{"formula": "GaAl2P2Sb", "sg": "P3m1, No. 156", "xc": "HSE06", "computed smallest direct gap [eV]": 1.306}
{"formula": "scheelite SrWO4", "case": "-0.75% strain applied along the [110] axis", "xc": "HSE06", "computed smallest direct gap [eV]": 6.062}
{"formula": "Ga4P2AsSb", "sg": "Pmm2", "xc": "HISS", "computed band gap [eV]": 1.51}
{"formula": "VWRhPt", "sg": "Pmmm, No. 47", "xc": "BEEF-vdW", "energy of formation [eV per atom]": -0.31}
{"formula": "Sc2HfNbO", "sg": "P4/mmm", "xc": "CHGNet 0.3.0 (machine-learned potential)", "volume [Å³ per atom]": 17.9}
{"formula": "K4BeBi2", "sg": "R-3m", "xc": "PET-OMat-S (machine-learned potential)", "elastic constant C44 [GPa]": 1.70, "highest zone-centre vibration of the computed cell [cm⁻¹]": 639.3, "Poisson's ratio (Hill average)": 0.359, "longitudinal speed of sound in a polycrystal [km/s]": 2.277, "transverse speed of sound in a polycrystal [km/s]": 1.068, "elastic Debye temperature [K]": 101.8}
{"formula": "ordered In0.75Ga0.25P0.5Sb0.5", "sg": "C2, No. 5", "case": "(100) in-plane biaxial strain of +3%, no out-of-plane cell relaxation", "xc": "HSE06", "computed band gap [eV]": 0.37}
{"formula": "TaRu5Al4", "sg": "P4/mmm, No. 123", "xc": "PET-MAD-S 1.6 (machine-learned potential)", "bulk modulus [GPa]": 204}
{"formula": "Ag6P2O6SeS", "sg": "R3, No. 146", "xc": "r2SCAN", "static permittivity": 10.0}
{"formula": "Ca2Pd3Cu", "sg": "R-3m", "xc": "r2SCAN+SOC", "density of states within about 0.2 eV of the Fermi level [states/eV per atom]": 0.363}
{"formula": "CoSi2", "sg": "I4/mcm, No. 140", "expt.": "CoSi2 (Fm-3m): volume 12.87 Å³/atom (diffraction)", "xc": "SevenNet-l3i5 (machine-learned potential)", "volume [Å³ per atom]": 12.2}
{"formula": "ordered In0.6Al0.4N", "sg": "I-4m2, No. 119", "expt.": "In0.6Al0.4N (alloy, P63mc): optical gap 2.3 eV (film, 298 K, apparent gap, high residual carrier concentration, optical transmittance)", "xc": "DD-r2SCANH", "computed band gap [eV]": 1.83}
{"formula": "TaNb2Mo2Rh", "sg": "I4mm", "xc": "r2SCAN", "lattice constant a [Å]": 4.553, "lattice constant c [Å]": 19.06, "density [g/cm³]": 11.12, "mean distance to the nearest neighbour [Å]": 2.750, "shortest distance from Nb to its first shell of neighbours [Å]": 2.728, "longest distance from Nb to its first shell of neighbours [Å]": 3.243}
{"formula": "ordered ZrCuGe0.5Si0.5P", "sg": "P-4m2, No. 115", "xc": "PBEsol", "density of states within about 0.2 eV of the Fermi level [states/eV per atom]": 0.145, "shear modulus (Hill average) [GPa]": 97.74, "Young's modulus (Hill average) [GPa]": 240.6, "elastic constant C11 [GPa]": 285.6, "elastic constant C12 [GPa]": 88.88, "elastic constant C13 [GPa]": 93.39}
{"formula": "TaNb5S6", "sg": "P-31m, No. 162", "case": "+3% (0001) biaxial strain", "xc": "HISS", "remark": "without LO-TO splitting", "top optical phonon [cm⁻¹]": 384}
{"formula": "CaTi2N3", "sg": "Immm, No. 71", "xc": "LDA (VWN)", "density of states within about 0.2 eV of the Fermi level [states/eV per atom]": 0.374}